Computed values

We ran rev-vdW-DF2 on intermetallic Au3Sn2In (space group #187) and found that its volume is 22.9 Å³/atom.
When intermetallic Mo2RuCu (space group #225) is calculated with LDA, the volume is 13.8 Å³/atom.
We ran r²SCAN on Zn3BeSe3Te (space group #160) and found that its volume is 22.8 Å³/atom.
We ran OFR2 on intermetallic MgYPdAg (space group #216) and found that its volume is 19.5 Å³/atom.
We ran r²SCAN+D3(BJ) on aurous iodide (space group #67) and found that its volume is 32.6 Å³/atom. Measurements on AuI (P42/ncm) find a volume of 32.48 Å³/atom (diffraction).
When NbCoCuAl (space group F-43m) is calculated with PBEsol, the volume is 13.1 Å³/atom.
When GaPSe4 (space group #112) is calculated with LDA (remark: doubtful: it relaxed to a cell whose proportions differ from the given one's by over 8%), the volume is 26.0 Å³/atom.
We ran optB88-vdW on rock-salt LaN (space group Fm-3m) and found that its volume is 18.6 Å³/atom. Measurements on LaN (Fm-3m) find a volume of 18.50 Å³/atom (diffraction).
When Al3Ga3N2Sb4 (space group #156) is calculated with LDA, the volume is 22.1 Å³/atom.
We ran AM05 on magnesium zinc oxide (Mg2ZnO3) (space group #139) (-1.6% uniaxial strain along [001]) and found that its volume is 9.5 Å³/atom.
When HfK2Cl4Br2 (space group #87) is calculated with TM, the volume is 28.1 Å³/atom.
When WMoSc2Mg2O8 (space group #12) (at 5 GPa) is calculated with r²SCAN+D3(BJ)-ATM (remark: not the ground state), the volume is 11.2 Å³/atom.
We ran PBEsol on Mg2AgAlSe4 (space group I-42m) (+0.8% biaxial strain in the (001) plane) and found that its volume is 25.2 Å³/atom.
When intermetallic La2LuNi2 (space group #65) is calculated with BEEF-vdW, the volume is 24.9 Å³/atom.
When Mg5TiAl2 (space group C222) is calculated with EAM (force field) (remark: doubtful: it relaxed to a cell whose proportions differ from the given one's by over 8%), the volume is 20.2 Å³/atom.
When sodium metathioantimonite (space group #6) is calculated with PET-OMat-S (machine-learned potential), the volume is 24.9 Å³/atom. Experimentally, NaSbS2 (P-1) has a volume of 23.95 Å³/atom (diffraction).
We ran HSE06 on intermetallic Mg2Au2Ga (space group #12) and found that its volume is 19.0 Å³/atom.
When cubic Laves phase Co2Ti (+3% biaxial strain in the (110) plane) is calculated with HSE12, the volume is 12.0 Å³/atom. As measured, unstrained Co2Ti (Fd-3m) has a volume of 12.55 Å³/atom (diffraction).
When Ni2Te (space group Cmcm) is calculated with rVV10, the volume is 18.2 Å³/atom.
When Zn3HgW2O8 (space group P1) (-1.2% uniaxial strain along [001]) is calculated with PET-MAD-S 1.6 (machine-learned potential), the volume is 14.0 Å³/atom.
We ran PET-MAD-S 1.6 (machine-learned potential) on chalcopyrite magnesium silicon arsenide (at 0.5 GPa) and found that its volume is 23.3 Å³/atom.
When Ti3TeSe (space group #63) is calculated with HSE06+D3(BJ), the volume is 18.5 Å³/atom.
We ran PBEsol on CdMgSeS (space group #1) and found that its volume is 24.6 Å³/atom.
When intermetallic Ca8CdPd3 (space group #89) is calculated with HSE06, the volume is 29.7 Å³/atom.